First-principles data

trigonal Fe2Ni7 in P-31m, No. 162, (0001) surface plane, t_film = 18.1 Å by r2SCAN+rVV10 => magnetic moment 1.2 μB/atom
tetragonal AlCu3Ga4La2 in P-4m2, No. 115, Hf-for-La substitution, site fraction 1/8 by HISS => density of states within about 0.4 eV of the Fermi level 0.337 states/eV per atom
trigonal CN2O2Y2 in P-3m1, No. 164, (11-20) surface plane, t_film = 7.4 Å by r²SCAN => surface energy 1.1 J/m2
rhombohedral Se6Sn2V in R-3, No. 148, sheet, 1L nanosheet by r2SCAN+D3(BJ) (remark: not the ground state; doubtful) => density of states within about 0.2 eV of the Fermi level 0.343 states/eV per atom
M-GdNbO4, N-for-O substitution (3-fold site), site fraction 1/16 by GAM (remark: doubtful: the run may have ended in a false, metastable or unconverged electronic or spin state) => net spin moment of the cell 29 μB
L21 AlCu2Ti, Li-for-Al substitution, site fraction 1/8 by HSEsol => density of states within about 0.4 eV of the Fermi level 0.281 states/eV per atom
monoclinic Cd3PbS4 in Cm, No. 8, N-for-S substitution (next to 3 Cd), site fraction 1/16 by HSE (remark: doubtful: it includes the strain energy of another functional's geometry) => substitution energy 3.6 eV
tetragonal Au4La in I4/mmm, No. 139, (001) surface plane, t_film = 4.8 Å by r²SCAN => surface energy 0.9 J/m2
tetragonal AlRh6V in P4/mmm, No. 123, neutral Al on the vanadium site, 32-atom supercell, referenced to the pure elements by HSE (remark: doubtful: it includes the strain energy of another functional's geometry) => formation energy -0.3 eV
Cu2Sb-type MnAlGe in P4/nmm by GGA-PBEsol => volume 14 Å³/atom [experiment: volume = 15.15 Å³/atom (diffraction)]
Ag, (311) surface plane, t_film = 15.9 Å by HISS => density of states within about 0.2 eV of the Fermi level 0.232 states/eV per atom
monoclinic Al2As3Ga3Sb2 in Cm, No. 8, (010) surface plane, t_film = 4.1 Å by HSE => calculated smallest direct gap 2.209 eV
KCuTe in P-6m2 by HISS => electron effective mass 0.19 m_e
B5N4P in Imm2, neutral B vacancy (next to 2 N and 2 P), 70-atom cell by r²SCAN => calculated widest gap near the Fermi level 1.968 eV, calculated gap between filled and empty levels 0.000 eV
Zr2Mo2C3 in R3m by r²SCAN => calculated band gap 0.0 eV
trigonal PbS3Sn2 in P-3m1, No. 164, (11-20) surface plane, t_film = 6.1 Å by HSE => calculated band gap 0.0 eV
orthorhombic IrSiY in Pnma, No. 62, Hf-for-Y substitution, dopant: Hf, 6.25% by GGA-PBEsol => density of states within about 0.4 eV of the Fermi level 0.429 states/eV per atom
orthorhombic Ag2STe in Cmc21, No. 36, neutral Ag-site vacancy (next to 3 Ag, 1 S and 2 Te), 32-atom supercell, referenced to the pure elements by r²SCAN => formation energy 0.0 eV
monoclinic CrTe4Ti2 in C2/m, No. 12, (110) surface plane, t_film = 10.8 Å by LDA => work function 4.8 eV
fluorite-type F2Ra, (110) surface plane, t_film = 4.5 Å by GGA-PBEsol => ionization potential 6.6 eV
La3AuGa3Ge2 in P31m, Zn substituting for Au, 1 in 6 by GGA-PBEsol => density of states within about 0.4 eV of the Fermi level 0.460 states/eV per atom
monoclinic HfPt2Se8Sn in P2/m, No. 10, vanadium-for-Hf substitution, site fraction 1/4 by HSE06+D3(BJ) => calculated widest gap near the Fermi level 0.476 eV, largest spin moment on one atom 1.948 μB
YPt4GaAl2 in R-3m, neutral Al-on-Ga antisite, 32-atom cell, from the pure elements by HSE (remark: doubtful: it includes the strain energy of another functional's geometry) => formation energy -1.0 eV
orthorhombic CdHgS2 in Pna21, No. 33, (100) surface plane, t_film = 10.8 Å by sX-LDA => ionization potential 6.4 eV
La2Ag2SiSn in P3m1, neutral N interstitial, 24-atom cell by HISS => density of states within about 0.4 eV of the Fermi level 0.212 states/eV per atom
tetragonal Cr3VW2 in P4/mmm, No. 123, (110) surface plane, t_film = 8.4 Å by r²SCAN => work function 4.9 eV
orthorhombic Ni2Si2TaTi in Amm2, No. 38, neutral Ti-site vacancy, 24-atom supercell, referenced to the pure elements by HSE (remark: doubtful: it includes the strain energy of another functional's geometry) => formation energy 3.0 eV
tetragonal CoCu8 in I4/mmm, No. 139, (001) surface plane, t_film = 7.1 Å by vdW-DF-C09 (remark: doubtful: it includes the strain energy of another functional's geometry) => surface energy 2.4 J/m2
TaIr in Pmma, (001) surface, 14.4 Å film by HSE12s (remark: doubtful: it includes the strain energy of another functional's geometry) => surface energy 2.7 J/m2
tetragonal CoSn2 in I4/mcm, No. 140, Sb-for-Sn substitution, dopant: Sb, 6.25% by r2SCAN+rVV10 => density of states within about 0.4 eV of the Fermi level 0.477 states/eV per atom
Cu2HgGeS3Te in Cm, (010) surface, 7.9 Å film by GGA-PBEsol => electron affinity 4.1 eV
GeSbTa, (100) film, around 7 Å in thickness, indices relative to the ordered structure's axes by r²SCAN => density of states within about 0.2 eV of the Fermi level 0.726 states/eV per atom